First-principles data

* In5AlO4 [P4/nmm]: DFT-r2SCAN volume 18.0 Å³/atom
* KAl2TaO6 [Pna2_1], non-spin-polarized: DFT-r2SCAN volume 12.8 Å³/atom
* Ag4CdFe2SnO8 [C2/m]: DFT-r2SCAN volume 13.6 Å³/atom
* PdSiS3 [Pmma]: rev-vdW-DF2 volume 21.3 Å³/atom
* alpha-cristobalite silicon(IV) oxide [P4_12_12]: PBE0 volume 15.2 Å³/atom; vs observed: volume = 14.27 Å³/atom (296 K, diffraction)
* SiTeO5 [P-3c1]: r2SCAN+rVV10 volume 12.8 Å³/atom
* CsMnIrH6 [P2_13]: DFT-r2SCAN volume 13.6 Å³/atom
* Cs2CuGaAt6 [Cm]: r2SCAN+rVV10 volume 43.7 Å³/atom
* KBaAuTe [P4/nmm]: DFT-r2SCAN volume 35.3 Å³/atom
* Al3C2 [P-3m1]: DFT-r2SCAN volume 12.1 Å³/atom
* La3Th3PaO13 [R3m]: DFT-r2SCAN volume 15.0 Å³/atom
* AuRuF7 [C2/c]: r2SCAN+rVV10 volume 15.4 Å³/atom
* InNbO3 [Cc]: DFT-r2SCAN volume 15.1 Å³/atom
* Sn3Se5 [C2/m]: r2SCAN+rVV10 volume 26.8 Å³/atom
* Ga5Si [R-3m]: DFT-r2SCAN volume 21.2 Å³/atom
* Mn5Ge3 [P63/mcm]: DFT-r2SCAN volume 14.0 Å³/atom
* Pd3InSi4 [R-3m]: DFT-r2SCAN volume 15.4 Å³/atom
* CoGaGeO5 [P-1]: r2SCAN+U volume 10.0 Å³/atom
* SnMoN [P321]: r2SCAN+rVV10 volume 19.4 Å³/atom
* Ti2MoCr [Pmma]: DFT-r2SCAN volume 15.7 Å³/atom
* InWO [P-3]: DFT-r2SCAN volume 16.6 Å³/atom
* ScW2N5 [P-1]: DFT-r2SCAN volume 13.5 Å³/atom
* hexagonal yttrium(III) phosphate: DFT-r2SCAN volume 14.2 Å³/atom; vs observed: YPO4 (I41/amd): volume = 11.94 Å³/atom (diffraction)
* CoHf2O5 [Cmc2_1]: r2SCAN+U volume 11.1 Å³/atom
* CoGa2O5 [P-1]: r2SCAN+U volume 10.8 Å³/atom
* Sr2TiGeO6 [I4_1/amd]: DFT-r2SCAN volume 11.5 Å³/atom
* RuWO4N [P4_2/ncm]: r2SCAN+rVV10 volume 11.1 Å³/atom
* Tc2OBr2Cl4 [C2/m]: r2SCAN+rVV10 volume 22.7 Å³/atom
* SrCoSc2S6 [Cm]: DFT-r2SCAN volume 19.7 Å³/atom
* ScGeO2(BO3) [P2_1/c]: DFT-r2SCAN volume 9.7 Å³/atom
* GaAl2MoTe6 [P1]: r2SCAN+rVV10 volume 29.6 Å³/atom
* Sr2FeGaAsO3 [P4/nmm]: DFT-PBEsol volume 14.7 Å³/atom